DFT results

According to r2SCAN meta-GGA, TaNbPd6 (P-6m2) has a transverse elastic wave velocity in the polycrystal of 2.679 km s⁻¹ and an elastic Debye temperature θ_D of 360.1 K.
At the GGA-PBEsol level, BaIr2 (No. 212) shows a frequency of the lowest Γ-point optical mode (negative values denote imaginary frequencies) of 54.55 cm⁻¹.
According to HSEsol, V4MoPt5 (No. 123) has a mean density of states in a window of roughly ±0.2 eV centred on E_F of 0.474 states/eV per atom.
At the SevenNet-0 (machine-learned potential) level, BaNiSnGe2 (No. 107) (remark: without LO-TO splitting) shows an ω_max(Γ) of 174 cm⁻¹.
At the GGA-PBEsol level, Sr2SbBr (R-3m) shows a bulk modulus of 25 GPa.
According to r2SCAN+rVV10, a neutral Re-on-Se antisite (site 4 of 4) in Nb2WReSe8 (Pmm2) (24-atom cell) (remark: doubtful) has a mean density of states in a window of roughly ±0.4 eV centred on E_F of 0.299 states/eV per atom, a spin polarization around the Fermi energy of 3.40 % and a net magnetic moment of the simulation cell (spin only) of 0.545 μB.
According to SCAN0, Na4C4P3N (No. 42) has a computed band gap E_g of 4.48 eV.
According to PBEsol+SOC, TaMn2S6 (C2/m) (remark: doubtful: the k-mesh, or the interpolation on it, may be too coarse) has a net spin moment of 0.58 μB/atom.
At the GGA-PBEsol level, LaCoIn5 (P4/mmm) shows a mean density of states in a window of roughly ±0.4 eV centred on E_F of 0.474 states/eV per atom.
According to PBE0+SOC, kesterite Cu2ZnGeTe4 (remark: doubtful) has a computed widest band gap in the vicinity of the Fermi level of 1.091 eV.
At the r2SCAN+rVV10 level, a sheet of 1T'-WTe2 (P21/m) (1 layer) shows a workfunction of 4.65 eV. In experiments on WTe2 (Pmn21), the work function is 4.9 eV ((001) face, laser ARPES).
At the GGA-PBEsol level, LaIrAuGa2 (P4/nmm) shows a formation energy per atom of -0.69 eV per atom.
At the DFT-LDA level, CaSc2Zr3N6 (No. 2) shows a mean density of states in a window of roughly ±0.4 eV centred on E_F of 0.203 states/eV per atom.
According to GGA-PBEsol, a Sn atom occupying a Ga lattice site in RuCoGaGe (No. 216) (1/8 substitution) (remark: doubtful) has a substitution energy E_sub of 1.40 eV.
According to OFR2, ZnTiO3 (No. 36) (remark: doubtful) has a CBM effective mass of 1.88 m0.
According to DFT-LDA, a Mg atom occupying a Ca lattice site in CaRhGe3 (No. 107) (1/5 substitution) (remark: doubtful: it includes the strain energy of another functional's geometry) has a substitution energy E_sub of 2.16 eV.